Computed values

As measured, PdCu (Pm-3m) has a formation enthalpy of -25.3 kJ/mol. With PBEsol, we obtain for B2 PdCu a heat of formation of -0.11 eV/atom.

With r2SCAN, we obtain for MgHf4InN2 (space group P-6m2, No. 187) a bulk resistivity at room temperature of 49.4 μΩ·cm.